Calculated properties

YCo2Si2 (I4/mmm) / PBE / volume 15 Å³/atom
SiGe (Cc) / PBEsol / volume 21 Å³/atom
wurtzite ZnSe (P63mc) / PET-MAD-S 1.6 (machine-learned potential) / volume 23 Å³/atom [experiment: volume = 22.39 Å³/atom (diffraction)]
TiSiC2 (P63mc), -2% biaxial strain in the (0001) plane / PET-OMAD-S (machine-learned potential) / volume 11 Å³/atom
SnWO5 (Pmc21) / PBEsol / volume 16 Å³/atom
RuAl7 (C2/m), under 3 GPa pressure / PET-MAD-S 1.6 (machine-learned potential) / volume 14 Å³/atom
Mg3Zn5O8 (P3m1) / PBEsol / volume 12 Å³/atom
h-BN / LDA / volume 9 Å³/atom [experiment: volume = 9.04 Å³/atom (diffraction)]
GeSi4C5 (Cm) / PET-OMat-S (machine-learned potential) / volume 11 Å³/atom
In (Pm-3m) / SCAN / volume 28 Å³/atom [experiment: In (I4/mmm): volume = 26.02 Å³/atom (diffraction)]
In5PAs4 (I-4), +1% biaxial strain in the (001) plane / GFN1-xTB (tight binding) / volume 28 Å³/atom
K5AgS3 (P-62m) / PBE / volume 34 Å³/atom
BeMg3O4 (P3m1) / MACE-MPA-0+D3(BJ) (machine-learned potential) / volume 11 Å³/atom
PbHfO2S (P4/mmm), under 6 GPa pressure / PET-OMat-S (machine-learned potential) / volume 17 Å³/atom
Co7Rh (Amm2) / PBEsol / volume 11 Å³/atom
Au (Im-3m) / PET-OMat-S (machine-learned potential) / volume 18 Å³/atom [experiment: Au (Fm-3m): volume = 16.88 Å³/atom (293 K, diffraction)]
GeSb2Te4 (R3m) / rVV10 / volume 33 Å³/atom
InAl2As2Sb (Imm2) / MACE-MPA-0 (machine-learned potential) / volume 27 Å³/atom
Cu6PtGa (P4/mmm), -2% isotropic strain within the (110) plane / PBE / volume 13 Å³/atom
Fe3RhN (Pm-3m), -1.6% isotropic strain within the (111) plane / PBE (remark: doubtful) / volume 11 Å³/atom
CoAgZn2 (P4/mmm) / PW91 / volume 14 Å³/atom
ZrVC2 (C2/m), +1.6% strain applied along the [100] axis / PET-OMat-S (machine-learned potential) / volume 11 Å³/atom
Pt4S2Se3Te3 (P3m1) / vdW-DF-cx / volume 21 Å³/atom
Zr4S5Se3 (Pm) / PBE+D3(BJ) / volume 23 Å³/atom